Computed values

- Ag₂CdS₂Se₂Sn [No. 5]: HSEsol calculated band-gap energy 0.95 eV
- O₄₀Sc₁₅Sr₁₆Tl [No. 8]: hybrid DFT (HSE06) calculated band-gap energy 4.37 eV
- aluminate sodalite Al₆O₁₂SeSr₄: hybrid DFT (HSE06) calculated band-gap energy 4.12 eV
- ordered Ba₀.₂Sr₀.₈O [No. 12]: DD-r²SCANH with spin-orbit coupling calculated band-gap energy 5.60 eV
- IrSn2 [Fm-3m]: DFT (r2SCAN) calculated band-gap energy 0.00 eV [lab value: band gap 0 eV (a metal, no gap)]
- Ag₂HgSe₄Si [No. 121]: hybrid DFT (HSE06) calculated band-gap energy 0.93 eV
- inverse perovskite Ba₃GeO [No. 62]: hybrid DFT (HSE06) calculated band-gap energy 0.64 eV [lab value: optical gap 0.58 eV (at an unstated temperature, by diffuse reflectance, on a polycrystal)]
- ScNiZn [Cmcm]: r²SCAN+rVV10 calculated band-gap energy 0.00 eV
- MgN₅Ti₄ [No. 87]: r²SCANh calculated band-gap energy 0.00 eV
- chalcopyrite CuS₂Tl [No. 122]: HSE06 with spin-orbit coupling calculated band-gap energy 0.00 eV
- Ga3O3N [R-3m]: hybrid DFT (HSE06) calculated band-gap energy 3.39 eV
- Ru3Si [P4/mmm]: DFT (PBEsol) calculated band-gap energy 0.00 eV
- Bi₂O₅S [No. 1]: G0W0 with spin-orbit coupling calculated band-gap energy 3.15 eV
- Be₂Nd₂O₇Si [No. 113]: DFT (r2SCAN) (remark: 4f levels left out) calculated band-gap energy 5.63 eV
- InLa₇N₁₆O₈Ta₈ [No. 8]: hybrid DFT (HSE06) calculated band-gap energy 2.22 eV
- GaSe₄Y₅ [No. 87]: hybrid DFT (HSE06) calculated band-gap energy 0.00 eV